Simulation summary

Q: What does Tersoff (force field) give for Ge5Si3 [P3m1, #156] (uniaxial strain ε = -0.5% along [11-20])?
A: The energy difference ΔE with respect to the unstrained lattice is 0.244 meV/atom and the stress along the uniaxial loading direction (positive for tension) is -0.724 GPa.

Q: What does DFT (LDA) give for SiGe2N4 [P21/m]?
A: The heat of formation is -0.81 eV atom⁻¹.

Q: What does DFT-PBE give for Na4LiBr5 [I4/mmm] (+1% uniaxial strain along [001], other dimensions held)?
A: The lowest zone-center optical phonon frequency (negative if imaginary) is -102.2 cm-1 and the one-third of the trace of the high-frequency dielectric tensor is 2.904.

Q: What does DFT (LDA) give for Co2Zr [Fd-3m, #227]?
A: The average DOS within approximately ±0.2 eV of the Fermi level is 1.239 states/eV per atom.

Task: estimate the PBE0@PBE result for monoclinic Ba2BiO6Ta (biaxial ε_∥ = +0.5%, (001) plane).
Answer: calculated band-gap energy 4.34 eV
In the lab, Ba2BiO6Ta (R-3) shows a band gap of 3.2 eV (film, 40 nm, optical absorption).

Task: estimate the DFT-PBEsol result for FeTe [Fm-3m, #225] (remark: not the ground state).
Answer: average DOS within approximately ±0.2 eV of the Fermi level 2.166 states/eV per atom, Fermi velocity averaged over the Fermi surface 2.227 10⁵ m/s, near-E_F spin polarization -75.44 % and largest single-site spin moment (m_max) 2.430 μ_B
In experiments on FeTe (P4/nmm), the ordered moment is 2 μB (for Fe, approximate, slightly off-stoichiometric).

Task: estimate the DFT-PBEsol result for Ge7C [P3m1].
Answer: volume per atom 20.1 A^3/atom

Task: estimate the DFT-HSE06 result for PbSSnTe [P21/m, #11] (remark: doubtful: the step to a band edge, which was taken from another method's bands, may not hold here).
Answer: calculated band-gap energy 0.31 eV